GGA-PBEsol predicts that trigonal MgCd₂S₃ (P3m1) (remark: without LO-TO splitting) has a highest-frequency Γ mode without LO–TO splitting of 355 cm⁻¹.
GGA-PBEsol predicts that trigonal HfSiC₂ (P3m1) (uniaxial [1-100] strain of +3%, laterally clamped) has a strain energy of 9.171 meV per atom and a uniaxial stress (tension positive) of 8.000 GPa.
DFT-LDA predicts that rock salt strontium sulfide (uniaxially strained by +1.2% along [111]) has a directional harmonic mean hole mass ⟨1/mh*⟩⁻¹ of 0.479 m_0, a strain energy of 0.822 meV per atom and a uniaxial stress (tension positive) of 0.859 GPa.
Stillinger-Weber (force field) gives zinc telluride (+0.8% (001) biaxial strain) a lowest Γ-point phonon frequency excluding acoustic modes (imaginary reported as negative) of 277.1 cm⁻¹.
GGA-PBEsol gives tetragonal ordered CdS₀.₅Te₀.₅ (P-4m2) (+0.75% (001) biaxial strain) a unit-cell parameter a of 4.402 angstrom, a c of 6.073 angstrom, a density ρ of 5.424 g/cm^3, an average distance from each atom to its closest neighbor of 2.626 angstrom, a distance from sulfur to the closest atom in its first coordination shell of 2.573 angstrom and a distance from sulfur to the furthest atom in its first coordination sphere of 2.573 angstrom.
GGA-PBEsol predicts that tetragonal LaScP₂ (P4/mmm) has a density of states N(E) averaged over approximately EF ± 0.4 eV of 0.186 states/eV per atom, a Voigt–Reuss–Hill shear modulus of 50.97 GPa, an E_Hill of 126.8 GPa, a highest Γ-point phonon frequency of the simulation cell of 324.1 cm⁻¹, an energy relative to the composition-weighted average of LaP and ScP in their Fm-3m forms of 184.1 meV per atom and a Poisson's ratio νH in the Hill approximation of 0.244.
GGA-PBEsol predicts that D022 NbAl3 (I4/mmm) has a density of states N(E) averaged over approximately EF ± 0.2 eV of 0.133 states/eV per atom, an isotropically averaged Drude plasma energy of 1.640 eV, an intraband plasma frequency ωp (E ∥ ab) of 1.586 eV, an unscreened plasma frequency along c of 1.743 eV, an orientation-averaged ρλ product of 73.72 10⁻¹⁶ Ω m² and a resistivity–mean free path product in the basal plane of 79.00 10⁻¹⁶ Ω m².
LAK gives beta-lead dioxide (P4₂/mnm) (6 GPa) an atomic volume of 14 Å^3/atom. Measurements on PbO2 (P42/mnm) at ambient pressure find a volume of 13.87 Å³/atom (diffraction).